Calculated properties

## Sr$_8$PdCu$_2$ (C2/m)
r2SCAN+rVV10 results
V/N: 42.8 Å3/atom

## TlPbPS$_4$ (Pnma)
r2SCAN+rVV10 results
V/N: 25.0 Å3/atom
experiment: volume 25.05 Å³/atom (293 K, diffraction)

## Mg$_2$ZnF$_6$ (P-3m1)
r²SCAN results
V/N: 11.2 Å3/atom

## CsYCuCl5 (C2/c)
r2SCAN+rVV10 results
V/N: 29.7 Å3/atom